{"formula": "WNiO4", "sg": "P2/c", "case": "(001) surface plane, 9.8 Å film", "xc": "DFT (PBEsol)", "ionization potential [eV]": 6.4}
{"formula": "KI", "sg": "Fm-3m", "case": "lead incorporated on the potassium sublattice, 1 in 16", "xc": "r2SCAN meta-GGA", "net spin magnetisation per cell [μ_B]": 0.996, "largest single-site spin moment (m_max) [μ_B]": 0.326}
{"formula": "beta-GaS", "sg": "P63/mmc", "case": "Ge substituting for Ga, under +0.8% of biaxial strain in the (0001) plane, 1 in 16", "xc": "PBE+D3(BJ)", "unit-cell edge length a [Å]": 3.617, "cell parameter along the c axis [Å]": 15.47, "mean dopant–neighbour distance over the 4 closest atoms [Å]": 2.450, "volume change per atom [%]": 0.120}
{"formula": "Hf4C3N", "sg": "Pm-3m", "case": "titanium incorporated on the hafnium sublattice (next to 6 C), 1 in 16", "xc": "DFT (PBE)", "mean density of states in a window of roughly ±0.4 eV centred on EF [states/eV per atom]": 0.198}
{"formula": "Sb2S3", "sg": "R-3m", "case": "sheet, 3 layers", "xc": "PBE+D3(BJ)", "energy of cleavage [J/m2]": 0.4}
{"formula": "rhombohedral Sb", "case": "(11-20) surface plane, 6.6 Å film", "xc": "r2SCAN meta-GGA", "calculated band gap [eV]": 0.4, "measured": "bulk Sb (amorphous): band gap = 0.1 eV"}
{"formula": "Ni12Al2BiSb", "sg": "Fmm2", "case": "Zn substituting for Al, 1 in 4", "xc": "DFT (PBEsol)", "substitutional energy [eV]": 1.1}
{"formula": "MoWS4", "sg": "Pmma", "xc": "optB88-vdW", "calculated largest spacing between adjacent energy levels near the Fermi level [eV]": 0.898, "calculated highest occupied to lowest unoccupied eigenvalue gap [eV]": 0.898, "measured": "MoWS4 (alloy, P63/mmc): band gap = 1.4 eV (photoluminescence at ambient conditions)"}
{"formula": "BiGa", "sg": "P4/nmm", "case": "(100) surface plane, 4.7 Å film", "xc": "DFT (PBEsol)", "work function [eV]": 4.0}
{"formula": "HfCdCl6", "sg": "R3", "case": "2D sheet, 1 layer", "xc": "DFT-LDA", "electron affinity [eV]": 4.6}
{"formula": "Si", "sg": "C2/m", "case": "(001) surface plane, 17.4 Å film, hydrogen-capped", "xc": "PET-OMAD-S (machine-learned potential)", "γ (relative to bulk and molecular H2) [J/m2]": -0.050}
{"formula": "AlBAs2", "sg": "P-4m2", "case": "neutral B vacancy, 32-atom cell", "xc": "DFT (PBE)", "remark": "doubtful: the moment doesn't fit the electron count, so bands are partly filled on this k-mesh", "calculated largest spacing between adjacent energy levels near the Fermi level [eV]": 0.470, "calculated highest occupied to lowest unoccupied eigenvalue gap [eV]": 0.000}
{"formula": "BiSbSeTe2", "case": "neutral bismuth vacancy in a sheet, 35-atom cell", "xc": "DFT (PBE)", "remark": "doubtful", "work function [eV]": 5.1}
{"formula": "Hf2ZrTi3NiAl2", "sg": "Pm", "xc": "DFT (PBEsol)", "mean density of states in a window of roughly ±0.4 eV centred on EF [states/eV per atom]": 1.042, "excess enthalpy over a mechanical mixture of Amm2 Hf3Ti3NiAl2 and Amm2 Zr3Ti3NiAl2 [meV atom⁻¹]": 3.002}
{"formula": "Al2GaSb3", "sg": "P3m1", "case": "(11-20) surface plane, 4.3 Å film", "xc": "HSE06 hybrid DFT", "ionization potential [eV]": 5.5}
{"formula": "AlGaIn2AsP3", "sg": "Cm", "xc": "PBEsol+D3", "remark": "doubtful: it includes the strain energy of another functional's geometry", "excess enthalpy over a mechanical mixture of Cm In2GaAlAs4 and Cm In2GaAlP4 [meV atom⁻¹]": 1.271}